First-principles data

LDA gives Si₇Sb in R-3m (far pair) an interaction energy of the pair (negative for attraction) of 0.123 eV.
MACE-MPA-0 (machine-learned potential) predicts that the (100) facet of FePtPd₂Ni₂ in C2 (8.7 Å film) has a surface energy of 1.5 J/m².
HSE06 predicts that MgGeN2 in P3m1 has a calculated widest gap near the Fermi level of 1.443 eV and a calculated gap between filled and empty levels of 1.443 eV. As measured, MgGeN2 (Pna21) has a band gap of 4.28 eV (film, optical transmittance).
r²SCAN+rVV10 gives a nanosheet of TlGaSeTe in P-3m1 (3 layers) (remark: doubtful) a work function of 5.0 eV.
LDA gives a nanosheet of Al₂SbAs in P4mm (3 layers) a density of states within about 0.2 eV of the Fermi level of 0.088 states/eV per atom.
r²SCAN gives a neutral titanium vacancy (VTi) (site 1 of 3) in TaTi₃Si₄ in Pmmm (32-atom cell, from the pure elements) a formation energy of 2.0 eV.
LDA gives the (11-20) facet of TiMoNH in R3m (8.9 Å film) a density of states within about 0.2 eV of the Fermi level of 0.668 states/eV per atom.
LDA predicts that a nanosheet of AlBN₂ has an ionization potential of 5.5 eV.
PET-OMat-S (machine-learned potential) gives ZrTi₃B₈ in P6/mmm a volume of 9 Å³ per atom.
PBE predicts that the (111) facet of L12 Fe₃Ga (4.2 Å film) has a work function of 4.6 eV.
PBE gives chalcopyrite ZnGeAs₂ a formation energy of -0.2 eV per atom. In experiments on it, the formation enthalpy is -73.2 kJ/mol.
PBE gives a neutral nitrogen vacancy (VN) (site 2 of 4) in InAl₃N₄ in P3m1 (32-atom cell) (remark: doubtful) a net spin moment of the cell of 0.496 μB and a largest spin moment on one atom of 0.033 μB.